Simulation summary

Formula, Space group, System, experimental value, Method, Remark, E_vac − E_CBM [eV]
CrCl3 (chromium(III) chloride), -, 2D sheet, -, PBEsol, -, 4.72
baddeleyite-type TiO2, P21/c, "(001) surface, 5.0 Å film", "TiO2 (rutile, P42/mnm): electron affinity = 4 eV", HSE06+D3(BJ)-ATM, -, 4.14
rutile-type silica (001), -, film thickness 6.7 Å, SiO2 (phase not stated): electron affinity = 0.9 eV, LDA, -, 4.70
Zr2N2ClBr, #160, "2D sheet, 2-layer", -, PBE+D3(BJ), doubtful, 5.11
Tl3AsSe3, R3m, "(11-20) surface, 14.6 Å film", -, HSE06@PBE, -, 3.61
CuPt-ordered InGaP2, R3m, "(11-20) surface, 6.0 Å film", -, HSE06@PBE, -, 4.59
InSb, -, "(110) film, about 9 Å thick, with As for the outermost Sb", -, HSE06, -, 4.01
SnSSe, #8, "2D sheet, 1-layer slab", -, r2SCAN+D3(BJ), doubtful, 5.21
SnSiO4, Cmmm, "(010) surface, 13.0 Å film", -, PBEsol+D3, -, 5.96
YSc2In3N6 (100), #12, film thickness 13.9 Å, -, PBE, -, 2.98
Sn3GeO4, -, 2D sheet, -, BLYP, doubtful, 2.61
cubic cadmium telluride (110), -, film thickness 11.4 Å, CdTe (F-43m): electron affinity = 4.28 eV, rSCAN, -, 3.82
In3Se2S, #8, "2D sheet, 2-layer", -, HSE06@PBE, -, 4.34
GaTe (gallium telluride), -, 2D sheet, -, PBEsol, -, 3.82
CdHgS2 (11-20), #156, film thickness 6.2 Å, -, PBEsol, -, 4.27
AgP2SbSe6, C2, "sheet, 2 layers", -, LDA, -, 4.54
BaHCl (barium hydride chloride), -, "(100) thin film, t ≈ 9 Å, outermost Ba atoms replaced with Ca", -, PBE+D3(BJ), -, 2.13
TaReS4, Pm, "sheet, 1 layer", -, PBE+D3(BJ), -, 4.36
wurtzite cadmium selenide (10-10), -, film thickness 7.6 Å, CdSe (P63mc): electron affinity = 4.95 eV (approximate value), PBE, -, 4.39
HfSn3S8, #164, "2D sheet, 2-layer", -, LDA, -, 6.11
β-silicon nitride (0001), -, film thickness 4.4 Å, Si3N4 (amorphous): electron affinity = 2 eV, r²SCAN, -, 4.31
alpha-cristobalite germania (001), -, film thickness 9.1 Å, -, LAK, -, 5.90
Sb4SeTe5, #12, "2D sheet, 1-layer slab", -, PBE+D3(BJ), -, 4.23
BiSbTe3, #160, "2D sheet, 1-layer slab", -, PBE0@PBE, doubtful, 3.77